DFT results

When a neutral Rh interstitial in Al2Rh [No. 123] (24-atom cell) is calculated with r2SCAN, the maximum change in position of a host atom is 0.111 Å.
We ran PBEsol on Ga3AlN4 [No. 156] and found that its unit-cell edge length a is 3.164 Å and its cell length c is 10.28 Å.
We ran PBEsol on the TiPtSi(0 1 0) surface [No. 62] (5.7 Å film) and found that its work function is 4.67 eV.
We ran r2SCAN on CsCNS [No. 62] and found that its mean atomic volume is 26.6 A^3/atom. In experiments on it, the volume is 26.31 Å³/atom (diffraction).